Computed values

MACE-MPA-0 (machine-learned potential) gives Mo1 N2 Zr1 (P-3m1, No. 164) a c44 of 124.0 GPa, a ν_H of 0.323, a longitudinal sound speed in the polycrystalline material of 7.327 km s⁻¹, a shear sound speed (polycrystalline) of 3.748 km s⁻¹ and a Debye temperature (elastic) of 555.3 K.

Tersoff (force field) predicts that Ge7 Si3 (R3m, No. 160) has a c44 of 51.13 GPa.

PET-OMAD-S (machine-learned potential) gives C1 N2 Nb1 W2 (P-6m2, No. 187) a c44 of 209.4 GPa, a ν_H of 0.255, a longitudinal sound speed in the polycrystalline material of 6.801 km s⁻¹, a shear sound speed (polycrystalline) of 3.901 km s⁻¹ and a Debye temperature (elastic) of 592.0 K.

SevenNet-0 (machine-learned potential) predicts that Ag1 Co2 Ti1 (P-6m2, No. 187) has a c44 of 39.99 GPa, a ν_H of 0.382, a longitudinal sound speed in the polycrystalline material of 4.797 km s⁻¹, a shear sound speed (polycrystalline) of 2.100 km s⁻¹ and a Debye temperature (elastic) of 292.9 K.

PET-MAD-S 1.6+D3(BJ) (machine-learned potential) gives Al1 N5 Sc4 (I4/mmm, No. 139) a c44 of 188.1 GPa, a ν_H of 0.167, a longitudinal sound speed in the polycrystalline material of 10.18 km s⁻¹, a shear sound speed (polycrystalline) of 6.437 km s⁻¹ and a Debye temperature (elastic) of 959.5 K.

PBE predicts that WRu3 (Pm-3m) has a c44 of 227.6 GPa, a ν_H of 0.272, a longitudinal sound speed in the polycrystalline material of 6.205 km s⁻¹, a shear sound speed (polycrystalline) of 3.470 km s⁻¹ and a Debye temperature (elastic) of 472.6 K.

PET-OMat-S (machine-learned potential) gives As1 Na1 Zn1 (P4/nmm, No. 129) a c44 of 19.60 GPa, a ν_H of 0.255, a longitudinal sound speed in the polycrystalline material of 3.763 km s⁻¹, a shear sound speed (polycrystalline) of 2.159 km s⁻¹ and a Debye temperature (elastic) of 259.0 K.

GFN1-xTB (tight binding) predicts that 4H-Si (P6_3/mmc, No. 194) has a c44 of 37.85 GPa, a ν_H of 0.269, an empirically estimated Vickers hardness of 6.890 GPa, a longitudinal sound speed in the polycrystalline material of 8.250 km s⁻¹, a shear sound speed (polycrystalline) of 4.640 km s⁻¹ and a Debye temperature (elastic) of 548.5 K. Experiment gives Si (3-layer polytype, Fd-3m) a Debye temperature of 625 K (calorimetric, fitted where Cm = half of 3R). Experiment gives Si (Fd-3m) a Vickers hardness of 12 GPa, a longitudinal speed of sound of 8.97 km/s and a transverse speed of sound of 5.39 km/s (single crystal). Experiment gives Si (cubic, Fd-3m) a Poisson's ratio of 0.28.

MACE-MPA-0 (machine-learned potential) predicts that Cd3 S1 Se2 (I-4m2, No. 119) has a c44 of 20.19 GPa, a ν_H of 0.359, a longitudinal sound speed in the polycrystalline material of 3.438 km s⁻¹, a shear sound speed (polycrystalline) of 1.610 km s⁻¹ and a Debye temperature (elastic) of 175.9 K.

SevenNet-l3i5 (machine-learned potential) predicts that Cd1 Mg2 O5 Zn2 (R3m, No. 160) (R3m chemical order, 30% hetero-pairs) has a c44 of 26.75 GPa, a maximum zone-centre vibrational frequency of the computational cell of 588.2 1/cm and an energy measured from that of the R3m ordering with an unlike-pair fraction of 40% of -0.783 meV atom⁻¹.

vdW-DF-cx gives Cd1 Hg1 S1 Se1 (P3m1, No. 156) a c44 of 9.57 GPa, a ν_H of 0.408, a longitudinal sound speed in the polycrystalline material of 3.480 km s⁻¹, a shear sound speed (polycrystalline) of 1.373 km s⁻¹ and a Debye temperature (elastic) of 154.9 K.

SevenNet-0 (machine-learned potential) predicts that Ni1 Ti1 Zn2 (P4/mmm, No. 123) (remark: doubtful: it relaxed to a cell whose proportions differ from the given one's by over 8%) has a c44 of 74.75 GPa, a ν_H of 0.391, a longitudinal sound speed in the polycrystalline material of 5.018 km s⁻¹, a shear sound speed (polycrystalline) of 2.122 km s⁻¹ and a Debye temperature (elastic) of 298.6 K.

MACE-MPA-0 (machine-learned potential) predicts that Li2 O6 Os1 Pt1 (R-3, No. 148) has a c44 of 85.94 GPa, a ν_H of 0.284, a longitudinal sound speed in the polycrystalline material of 5.366 km s⁻¹, a shear sound speed (polycrystalline) of 2.946 km s⁻¹ and a Debye temperature (elastic) of 449.7 K.

PET-OMAD-S (machine-learned potential) predicts that As2 Ga5 P2 Sb1 (R3m, No. 160) has a c44 of 32.18 GPa.

PET-OMAD-S (machine-learned potential) gives As1 I1 K4 (I4/mmm, No. 139) a c44 of 6.64 GPa.

GFN1-xTB (tight binding) gives Al1 As5 Ga5 P1 (P3m1, No. 156) a c44 of 18.43 GPa, a ν_H of 0.271, an empirically estimated Vickers hardness of 3.991 GPa, a longitudinal sound speed in the polycrystalline material of 4.265 km s⁻¹, a shear sound speed (polycrystalline) of 2.392 km s⁻¹ and a Debye temperature (elastic) of 277.1 K.

PET-OMat-S (machine-learned potential) gives Au1 In2 (P-3m1, No. 164) (remark: doubtful: it relaxed to a cell whose proportions differ from the given one's by over 8%) a c44 of 9.57 GPa, a ν_H of 0.416, a longitudinal sound speed in the polycrystalline material of 2.269 km s⁻¹, a shear sound speed (polycrystalline) of 0.859 km s⁻¹ and a Debye temperature (elastic) of 99.00 K. As measured, Au1 In2 (CaF2 type, Fm-3m) has a Debye temperature of 187 K (calorimetric, from 1.4-4.2 K heat capacity, low-temperature calorimetry).

MACE-MPA-0 (machine-learned potential) gives hexagonal diamond Sn (P63/mmc) a c44 of 16.65 GPa, a ν_H of 0.320, an empirically estimated Vickers hardness of 2.411 GPa, a longitudinal sound speed in the polycrystalline material of 3.296 km s⁻¹, a shear sound speed (polycrystalline) of 1.697 km s⁻¹ and a Debye temperature (elastic) of 172.1 K. Experiment gives Sn (I41/amd) a Poisson's ratio of 0.34 (polycrystal, rolled), a Vickers hardness of 5 kgf/mm² (typical value), a longitudinal speed of sound of 3.32 km/s (298 K) and a transverse speed of sound of 1.7 km/s (isotropic). Experiment gives Sn (phase not stated) a Debye temperature of 199 K (calorimetric, low-temperature limit).

PET-MAD-S 1.6 (machine-learned potential) gives Li2 O6 Ti1 W1 (P4/m, No. 83) a c44 of 67.75 GPa.

SevenNet-0+D3(BJ) (machine-learned potential) gives Ga1 In1 Se2 (P-6m2, No. 187) a c44 of 8.10 GPa.

PET-OMAD-S+D3(BJ) (machine-learned potential) gives GeSi4C5 (R3m) a c44 of 143.4 GPa, a ν_H of 0.185, an empirically estimated Vickers hardness of 25.63 GPa, a longitudinal sound speed in the polycrystalline material of 10.63 km s⁻¹, a shear sound speed (polycrystalline) of 6.607 km s⁻¹ and a Debye temperature (elastic) of 991.2 K.

PBEsol predicts that HgCdTe2 (R3m) has a c44 of 12.15 GPa, a ν_H of 0.348, a longitudinal sound speed in the polycrystalline material of 2.964 km s⁻¹, a shear sound speed (polycrystalline) of 1.430 km s⁻¹ and a Debye temperature (elastic) of 147.2 K.

PET-OMAD-S (machine-learned potential) predicts that H4 K1 Na1 Pd1 (I-4m2, No. 119) has a c44 of 5.95 GPa.

PET-OMAD-S (machine-learned potential) gives Al3 As1 P2 (P3m1, No. 156) a c44 of 32.61 GPa.

LDA predicts that Cl2 Mn1 (R-3m, No. 166) (lattice fixed to that of CoCl2) has a c44 of 16.12 GPa, a maximum local spin moment of 4.466 μB and a ν_H of 0.336.

r2SCAN predicts that Bi1 Cs1 H6 Mg1 (P3m1, No. 156) (remark: doubtful: the cell is unstable against strain in DFT) has a c44 of 4.21 GPa, a ν_H of 0.345, a longitudinal sound speed in the polycrystalline material of 1.938 km s⁻¹, a shear sound speed (polycrystalline) of 0.943 km s⁻¹ and a Debye temperature (elastic) of 116.3 K.

PBEsol predicts that Ca1 Pb2 Sb2 (P-3m1, No. 164) has a c44 of 11.46 GPa and a ν_H of 0.433.

PET-MAD-S 1.6 (machine-learned potential) predicts that Ag3 Al3 Cu4 (P3m1, No. 156) has a c44 of 39.58 GPa, a ν_H of 0.325, a longitudinal sound speed in the polycrystalline material of 4.661 km s⁻¹, a shear sound speed (polycrystalline) of 2.376 km s⁻¹ and a Debye temperature (elastic) of 325.2 K.

MACE-MPA-0 (machine-learned potential) gives C5 Ta1 Ti4 (I4/mmm, No. 139) a c44 of 189.3 GPa, a ν_H of 0.205, a longitudinal sound speed in the polycrystalline material of 9.133 km s⁻¹, a shear sound speed (polycrystalline) of 5.565 km s⁻¹ and a Debye temperature (elastic) of 838.8 K.

PET-OMat-S (machine-learned potential) gives La2AuCoSb4 (P-4m2) a c44 of 30.67 GPa.

PET-OMAD-S+D3(BJ) (machine-learned potential) gives CuAu-I ordered InGaAs2 (P-4m2) a c44 of 38.49 GPa, a ν_H of 0.303, an empirically estimated Vickers hardness of 4.326 GPa, a longitudinal sound speed in the polycrystalline material of 4.240 km s⁻¹, a shear sound speed (polycrystalline) of 2.254 km s⁻¹ and a Debye temperature (elastic) of 257.8 K.

PBE gives fcc Cu a c44 of 81.03 GPa, a ν_H of 0.333, a longitudinal sound speed in the polycrystalline material of 4.854 km s⁻¹, a shear sound speed (polycrystalline) of 2.429 km s⁻¹ and a Debye temperature (elastic) of 355.2 K. In experiments on it, the C44 is 75.4 GPa (at room temperature, by averaging published measurements, on single crystals), the Poisson's ratio is 0.35 (annealed), the longitudinal speed of sound is 4.76 km/s (polycrystal, 295 K), the transverse speed of sound is 2320 m/s (A1 (fcc)) and the Debye temperature is 345 K (approximate).